Calculated properties

formula, symmetry, system, method, remark, result, observed
NaCaSb, "F-43m, cubic", -, LDA, doubtful, hole mass (harmonic mean over directions) 1.974 m_e, -
HfPtS3Te, "P3m1, trigonal", "+4.5% strain along [0001], no Poisson relaxation", TPSS, doubtful, hole mass (harmonic mean over directions) 2.632 m_e, -
Sr2BiSbO6, "R-3, rhombohedral", external pressure of 4 GPa, N12, -, hole mass (harmonic mean over directions) 1.139 m_e, -
C22H12S2, "P2_1, monoclinic", -, rVV10, -, hole mass (harmonic mean over directions) 1.559 m_e, -
β-CuCNS, "R3m, rhombohedral", -, PBEsol, -, hole mass (harmonic mean over directions) 0.642 m_e, -
ZnBi2O4, C2/m, -, r2SCAN+rVV10, doubtful: it relaxed to a cell whose proportions differ from the given one's by over 8%, hole mass (harmonic mean over directions) 0.973 m_e, -
CaPbCl4, C2/m, -, LDA, doubtful, hole mass (harmonic mean over directions) 0.901 m_e, -
C7H8N4Te, "P2_1, monoclinic", "(010) biaxial strain, ε = -2%", rVV10, doubtful, hole mass (harmonic mean over directions) 3.172 m_e, -
C2H8BrN, "C2/m, monoclinic", same cell size and shape as C2H8IN, r2SCAN+D3(BJ), doubtful, hole mass (harmonic mean over directions) 2.698 m_e, -
C6H10Cl4N4Pt, "P-1, triclinic", external pressure of 1 GPa, MS0, doubtful, hole mass (harmonic mean over directions) 4.671 m_e, -
PbS, "P6_3mc, hexagonal", -, GLLB-SC, -, hole mass (harmonic mean over directions) 0.510 m_e, "PbS (halite, Fm-3m): hole mass 0.1 m_e (density-of-states)"
Rb3TaSeTe3, "R3m, rhombohedral", -, TASK, -, hole mass (harmonic mean over directions) 1.045 m_e, -
RbCl2, I4/mmm, +1.5% biaxial strain in the (110) plane, AM05, -, "hole mass (harmonic mean over directions) 1.447 m_e; energy relative to the unstrained cell 1.210 meV/atom; mean in-plane stress, positive in tension 0.344 GPa", -
wurtzite GaP, P63mc, +4.5% shear strain between [1-100] and [0001], r2SCAN, -, hole mass (harmonic mean over directions) 0.288 m_e; energy relative to the unstrained cell 6.024 meV/atom; shear stress 2.106 GPa, unstrained GaP (F-43m): hole mass 0.5 m_e (mean value)
IrSbP, P21/c, -, LDA, doubtful, hole mass (harmonic mean over directions) 0.588 m_e, -
Zn4SSe3, Amm2, -, SG4, -, hole mass (harmonic mean over directions) 0.249 m_e, -
Pb3CdSeTe3, "Cm, monoclinic", "(001) biaxial strain, ε = +2%", r2SCAN, -, "hole mass (harmonic mean over directions) 0.312 m_e; energy relative to the unstrained cell 5.951 meV/atom; mean in-plane stress, positive in tension 1.431 GPa", -
COSe, "R3m, rhombohedral", "(10-10) biaxial strain, ε = +1.5%", r2SCAN+D3(BJ), doubtful, hole mass (harmonic mean over directions) 2.344 m_e, -
Li2CN2, "I4/mmm, tetragonal", "(001) biaxial strain, ε_∥ = +1%, ε_⊥ = 0", PBEsol, -, "hole mass (harmonic mean over directions) 1.122 m_e; energy relative to the unstrained cell 0.502 meV/atom; mean in-plane stress, positive in tension 0.902 GPa", -
BaAsBS4, C2/m, -, PBEsol, -, hole mass (harmonic mean over directions) 1.261 m_e, -
Li2CdGeS4, "I-42m, tetragonal", -, r2SCAN, doubtful, hole mass (harmonic mean over directions) 0.713 m_e, -
C4H12Br6O4Ta2, "P-1, triclinic", external pressure of 1.5 GPa, LDA, doubtful, hole mass (harmonic mean over directions) 3.314 m_e, -
ZnTlN3O6, "R3, rhombohedral", same cell size and shape as CdTlN3O6, HSE06, doubtful, hole mass (harmonic mean over directions) 1.592 m_e, -
MoS2, P-6m2, at 2 GPa, AK13, -, hole mass (harmonic mean over directions) 0.822 m_e; median energy of the optical transitions 4.002 eV, "MoS2 (2H, P63/mmc) at ambient pressure: hole mass 0.8 m_e (in the basal plane, 20 K, ARPES)"
HfSiO4, "I4_1/amd, tetragonal", uniaxially strained by -0.5% along [001], GAM, -, "hole mass (harmonic mean over directions) 2.586 m_e; energy relative to the unstrained cell 0.344 meV/atom; uniaxial stress, positive in tension -1.821 GPa", -
SeO3, "P-42_1c, tetragonal", external pressure of 2 GPa, r2SCAN+D3(BJ), doubtful, hole mass (harmonic mean over directions) 6.555 m_e, -
InGaZnO4, "R3m, rhombohedral", "(10-10) biaxial strain, ε_∥ = +1.5%, ε_⊥ = 0", PBEsol, doubtful, hole mass (harmonic mean over directions) 0.994 m_e, -
Ge4H6Cl10Si4, "P-1, triclinic", -, LDA, doubtful, hole mass (harmonic mean over directions) 2.471 m_e, -
ferroelectric LiTaO3, R3c, +2% uniaxial strain along [1-100], r2SCAN, doubtful, hole mass (harmonic mean over directions) 2.071 m_e, -
KNaLiCu3P2, "R3m, rhombohedral", -, PBEsol, -, hole mass (harmonic mean over directions) 0.192 m_e; shear modulus (Hill average) 21.39 GPa; Young's modulus (Hill average) 53.83 GPa; elastic constant C11 71.09 GPa; elastic constant C12 30.98 GPa, -
BeZn3Te3S, "R3m, rhombohedral", -, r2SCAN, -, hole mass (harmonic mean over directions) 0.339 m_e, -
chlorothiazide (C7H6ClN3O4S2), "P1, triclinic", "(001) biaxial strain, ε = +1%", r2SCAN+D3(BJ)-ATM, doubtful, hole mass (harmonic mean over directions) 5.857 m_e, -